Calculated properties

GW (G0W0@PBE) run on AlInPAs (P3m1, trigonal), (0001) in-plane biaxial strain of +1%, no out-of-plane cell relaxation finished: computed direct band gap = 1.829 eV
HSE06@PBE run on ZrSi3O8 (Fmm2, orthorhombic), uniaxially strained by -3% along [001], zero transverse strain finished: computed direct band gap = 6.625 eV
PBE run on B1 lithium chloride, uniaxially strained by +1% along [111] finished: computed direct band gap = 6.143 eV; vs observed: unstrained LiCl (NaCl structure, Fm-3m): band gap 9.4 eV
GW (G0W0@LDA) run on GeSiC2 (P-4m2, tetragonal) finished: computed direct band gap = 2.680 eV
PBE0 run on tetragonal PbTiO3 (P4mm) finished: computed direct band gap = 4.229 eV
PBE run on In2Sc5N7 (R-3m, rhombohedral) finished: computed direct band gap = 1.507 eV
HSE06 run on Pt2SnSe6, sheet finished: computed direct band gap = 2.027 eV
PBE run on zirconium(IV) silicate (Cmmm, orthorhombic), at 6 GPa finished: computed direct band gap = 1.529 eV
LDA run on beta-quartz silicon(IV) oxide, uniaxially strained by -1.5% along [0001] finished: computed direct band gap = 6.098 eV; vs observed: unstrained SiO2 (P42/mnm): optical gap 8.75 eV (single crystal, 290 K, optical absorption threshold)
PBE0 run on BST 50/50 (Fm-3m, cubic) finished: computed direct band gap = 3.945 eV; vs observed: BaSrTi2O6 (alloy, Pm-3m): smallest direct gap 3.96 eV (film, optical transmittance)
PBEsol run on Zn5S4Se (I-4m2, tetragonal), -1.2% (001) biaxial strain finished: computed direct band gap = 1.810 eV
r²SCAN run on Al2PAs (P-4m2, tetragonal), lattice parameters set to Ga2PAs values finished: computed direct band gap = 1.796 eV